DFT results

Crystal & Space group & System & observed & Method & Remark & Result \\
\hline
Mg3 Mo1 O6 & No. 148 & point defect W$_{Mo}$ (site 1 of 2), 1 in 4 & - & rSCAN & - & theoretical largest energy gap near the Fermi level 2.886 eV; theoretical occupied-unoccupied gap 2.886 eV \\
Hf4O & Fdd2 & - & - & MACE-MPA-0 (machine-learned potential) & - & bulk modulus B 155 GPa \\
Al6 Co1 Ga2 & No. 71 & - & - & MACE-MPA-0 (machine-learned potential) & without LO-TO splitting & top zone-centre optical mode 304 cm^-1 \\
Sr8RhAu2 & C2/m & (010) surface, 9.6 Å film & - & rev-vdW-DF2 & - & D(E) averaged from about 0.2 eV below to about 0.2 eV above E$_F$ 0.601 states/eV per atom \\
Ga2 In5 Sn4 & No. 12 & - & - & SOGGA & - & D(E) averaged from about 0.4 eV below to about 0.4 eV above E$_F$ 0.476 states/eV per atom \\
Br4 Fe1 Li2 & No. 65 & point defect Bi$_{Fe}$, 1 in 4 & - & r2SCAN & - & net μ$_{spin}$ per cell 11 Bohr magnetons; highest spin moment of any atom 3.409 Bohr magnetons \\
Cr4 Mn1 S8 Zn1 & No. 119 & point defect Sn$_{Cr}$, 1 in 8 & - & r2SCAN & - & a 7.164 Å; cell length c 10.12 Å; avg. dopant–NN distance (6 neighbors) 2.607 Å; ΔV/V (per-atom volumes) 2.514 % \\
ordered Cd$_{0.5}$Hg$_{0.5}$S (11$\bar{2}$0) & No. 156 & 8.3 Å film & - & PET-OMat-S (machine-learned potential) & - & surface energy γ 0.2 J/m2 \\
beta-tungsten(VI) oxide & No. 60 & - & WO3 (P21/c): band gap 2.7 eV (indirect) & B1WC & - & theoretical largest energy gap near the Fermi level 2.759 eV; theoretical occupied-unoccupied gap 2.759 eV \\
Mo1 N8 U2 W1 & No. 139 & - & - & PBEsol & - & formation energy -0.5 eV per atom \\
Mg4Ga2N & I41/amd & (110) surface, 4.5 Å film & - & PBEsol & - & surface energy γ 1.2 J/m2 \\
HfMnIr2 & Fm-3m & (110) surface, 8.9 Å film & - & HSE06 & doubtful: it includes the strain energy of another functional's geometry & surface energy γ 2.4 J/m2 \\
GeO & Pca21 & sheet, 2 layers & - & r2SCAN+rVV10 & - & effective mass of electrons 0.82 mₑ \\
Sc2RuIr & Fm-3m & (110) surface, 9.0 Å film & - & r2SCAN & - & surface energy γ 2.2 J/m2 \\
Ru5 Sc4 W1 & No. 123 & - & - & SevenNet-l3i5 (machine-learned potential) & - & lowest Γ-point phonon frequency excluding acoustic modes (imaginary reported as negative) 42.05 cm^-1 \\
S2 Ti1 V1 & No. 162 & - & - & vdW-DF2 & - & atomic volume 16 Å^3/atom \\
ErPt & Pnma & - & ordered moment 8.1 μB (polycrystal, for Er, 4.2 K, neutron diffraction) & HSEsol & - & D(E) averaged from about 0.2 eV below to about 0.2 eV above E$_F$ 0.477 states/eV per atom; spin polarisation near the Fermi level 4.66 %; highest spin moment of any atom 3.034 Bohr magnetons \\
In3 Pd12 Sn1 & No. 123 & neutral point defect V$_{Pd}$ (site 5 of 5), 32-atom cell, from the pure elements & - & r2SCAN+SOC & doubtful: it includes the strain energy of another functional's geometry & formation energy E$_f$ 1.1 eV \\
calcium orthostannate & No. 55 & point defect Na$_{Sn}$, 1 in 4 & - & HSE06 & doubtful: it includes the strain energy of another functional's geometry & substitution energy 7.4 eV \\
Ga2 Nb2 Ti1 & - & film with its surfaces parallel to the (100) planes, about 14 Å thick (on the ordered crystal's own axes), with Ge for the outermost Ga & - & PBEsol & - & work function 4.1 eV \\
Ag1 Rb2 S4 Ta1 (010) & No. 70 & 10.1 Å film & - & LDA & doubtful: it includes the strain energy of another functional's geometry & surface energy γ 0.3 J/m2 \\
VP4 & C2/c & - & - & PET-OMAD-S (machine-learned potential) & - & atomic volume 15 Å^3/atom \\
chalcopyrite zinc tin arsenide & - & point defect Ni$_{Sn}$, 1 in 8 & - & HSE06 & - & theoretical occupied-unoccupied gap 0.000 eV \\
ordered PbS$_{0.75}$Se$_{0.25}$ & No. 11 & - & - & N12 & doubtful: it includes the strain energy of another functional's geometry & formation energy -0.4 eV per atom \\